Simulation summary

When cubic spinel Ge3N4 is calculated with revPBE, the average volume per atom is 10 Å³/atom. We ran PET-MAD-S 1.6+D3(BJ) (machine-learned potential) on α-MgCl2 and found that its average volume per atom is 22 Å³/atom. In experiments on it, the volume is 21.88 Å³/atom (diffraction). We ran DFT (r2SCAN) on rhombohedral ordered Cd0.5Hg0.5S0.5Te0.5 (R3m) and found that its average volume per atom is 30 Å³/atom. When Zr3Si2GeN8 (C2) is calculated with DFT-PBE, the average volume per atom is 12 Å³/atom. We ran WC on trigonal Ti3GeO8 (P3m1) and found that its average volume per atom is 24 Å³/atom. When orthorhombic AuBiO3 (Ama2) is calculated with DFT-PBEsol, the average volume per atom is 15 Å³/atom. When Ge3Sn3N8 (Pm) is calculated with PET-OMat-S (machine-learned potential), the average volume per atom is 15 Å³/atom. When WGeSi (C2/m) is calculated with PET-OMAD-S (machine-learned potential), the average volume per atom is 14 Å³/atom. When cubic ordered Zn0.75Cd0.25O (P-43m) is calculated with vdW-DF, the average volume per atom is 14 Å³/atom. When orthorhombic ordered InAs0.5Sb0.5 (Pmn21) is calculated with PET-OMat-S (machine-learned potential), the average volume per atom is 33 Å³/atom. When body-centered cubic W is calculated with DFT-PBE, the average volume per atom is 16 Å³/atom. In experiments on W (Im-3m), the volume is 15.85 Å³/atom (diffraction). When tetragonal ordered Al0.5Ga0.5As (P4/mmm) is calculated with PET-OMat-S (machine-learned potential), the average volume per atom is 19 Å³/atom. When triclinic ordered Hg0.8Zn0.2Te (P1) is calculated with DFT-PBEsol, the average volume per atom is 33 Å³/atom. We ran PET-OMAD-S (machine-learned potential) on monoclinic Pb5SnC2Ge4 (C2) and found that its average volume per atom is 26 Å³/atom. When wurtzite ZnTe is calculated with PET-MAD-S 1.6 (machine-learned potential), the average volume per atom is 29 Å³/atom. As measured, ZnTe (P63mc) has a volume of 27.59 Å³/atom (diffraction). We ran BLYP on ZrO2 (P42/nmc) and found that its average volume per atom is 12 Å³/atom. Experiment gives ZrO2 (P42/nmc) a volume of 11.16 Å³/atom (diffraction). When 1H-CaAlSi (P-6m2) is calculated with DFT-PBEsol, the average volume per atom is 22 Å³/atom. We ran MEAM (force field) on orthorhombic Fe2Cr (Fmmm) (remark: not the ground state) and found that its average volume per atom is 12 Å³/atom. We ran DFT-PBE on monoclinic SnPbCdS3 (Pm) and found that its average volume per atom is 25 Å³/atom. We ran DFT-PBE on TiMoAl6 (P-1) and found that its average volume per atom is 15 Å³/atom. When NaCl-type LaTe is calculated with revPBE+D3(BJ), the average volume per atom is 33 Å³/atom. In experiments on it, the volume is 33.11 Å³/atom (diffraction). We ran DFT-PBE on monoclinic NiRuSi2 (P21) and found that its average volume per atom is 12 Å³/atom. When rhombohedral ordered In0.5Al0.5As0.5Sb0.5 (R3m) is calculated with PET-OMat-S (machine-learned potential), the average volume per atom is 30 Å³/atom. When HgTe (P3221) is calculated with DFT-PBE, the average volume per atom is 33 Å³/atom. In the lab, HgTe (F-43m) shows a volume of 34.01 Å³/atom (diffraction).